Calculated properties

- S₄VW (P6̄m2): PBE+D3(BJ) density 5.924 g/cm³, mean distance to the nearest neighbour 2.376 Å, lattice constant a 3.149 Å, lattice constant c 11.85 Å, mean distance from the V site to its 6 nearest neighbours 2.347 Å
- CaCO3 (Pnma), +1% uniaxial strain along [001]: PBE longest distance from Ca to its first shell of neighbours 2.396 Å, mean transverse strain -0.366 %
- magnesium dibromide (P6₃/mmc): HSE06@PBE calculated smallest direct gap 3.920 eV [experiment: MgBr2 (P-3m1): band gap = 8.2 eV]
- L12 Pt₃Sc: PBEsol formation energy -1.1 eV/atom [experiment: formation enthalpy = -380 kJ/mol]
- Ba₂O₆SnZr (P4/mmm): rigid-ion Morse (force field) bulk modulus 166 GPa
- SnWS4 (P-6m2): PBE+D3(BJ) formation energy -0.5 eV/atom
- I₆K₄Pb (Pbam): MACE-MPA-0 (machine-learned potential) bulk modulus 9 GPa
- willemite-II Si3N4 (I-43d), -1.5% uniaxial strain along [111]: GFN1-xTB (tight binding) volume 10 Å³/atom [experiment: unstrained Si3N4 (P63/m): volume = 10.39 Å³/atom (150 K, diffraction)]
- HfS₄Sn (P3m1): PBE+D3(BJ) density 5.295 g/cm³, mean distance to the nearest neighbour 2.557 Å, lattice constant a 3.632 Å, lattice constant c 11.68 Å, mean distance from the Hf site to its 6 nearest neighbours 2.543 Å
- BrClIn₂, 2D sheet, both in-plane lattice constants changed by +1%: GLLB-SC hole mass (harmonic mean over directions) 0.656 m_e
- Cd₂Hf (P6₃/mmc), -1% biaxial strain parallel to (0001): PET-MAD-S 1.6 (machine-learned potential) volume 20 Å³/atom
- orthorhombic zinc monoantimonide (Pbca), uniaxially strained by -1% along [100]: r²SCAN (remark: without LO-TO splitting) highest zone-center phonon 197 cm-1 [experiment: unstrained ZnSb (orthorhombic, Pbca): highest zone-centre phonon = 195 cm⁻¹ (single crystal, infrared reflectivity)]
- C₂O₆Ti (C222): optB88-vdW (remark: doubtful) hole mass (harmonic mean over directions) 2.037 m_e
- columbite calcium metaniobate: LDA (remark: doubtful) electron effective mass 4.09 m_e
- wurtzite zinc(II) sulfide (P6₃mc), (101̄0) biaxial strain, ε∥ = +1.5%, ε⊥ = 0: HSE06@PBE calculated band gap 3.2 eV [experiment: unstrained ZnS (2H, P63mc): band gap = 3.91 eV (2 K, gap at Gamma)]
- SnWO5 (Pmn21), -3.6% uniaxial strain along [001]: PBEsol volume 14 Å³/atom
- AlAsGaP (Pmm2), [010] axis strained by -2.4%, remaining dimensions unchanged: PBEsol hole mass (harmonic mean over directions) 0.218 m_e, energy relative to the unstrained cell 6.103 meV/atom, uniaxial stress, positive in tension -3.741 GPa
- tetragonal tungstic oxide (P4/nmm): PET-OMAD-S (machine-learned potential) elastic constant C44 58.01 GPa, Poisson's ratio (Hill average) 0.269, longitudinal speed of sound in a polycrystal 6.580 km/s, transverse speed of sound in a polycrystal 3.702 km/s, elastic Debye temperature 509.9 K [experiment: WO3 (phase not stated): Debye temperature = 380 K (1 to 55 K, calorimetric, heat capacity)]
- Cs3KAg2Sb2 (Pm), -3% biaxial strain in the (001) plane: PBE lattice constant a 6.723 Å, lattice constant b 6.594 Å, lattice constant c 7.721 Å, density 4.528 g/cm³, mean distance to the nearest neighbour 3.279 Å, shortest distance from Cs to its first shell of neighbours 3.785 Å
- Si₅Sn (P3m1): PBE0 (remark: doubtful: the step to a band edge, which was taken from another method's bands, may not hold here) calculated smallest direct gap 1.691 eV
- Ru2PtAgAl (I4mm): PBEsol density of states within about 0.2 eV of the Fermi level 1.129 states/eV per atom
- Co₃Ge₂Hf₃Si (P6̄): RPBE (remark: doubtful) magnetic moment 0.1 μB/atom
- Li₄Mg (C2/m), +3% biaxial strain parallel to (001): LDA (VWN) density of states within about 0.2 eV of the Fermi level 0.508 states/eV per atom
- Ge₄PdPt₂Ru (Pm): PBE volume 17 Å³/atom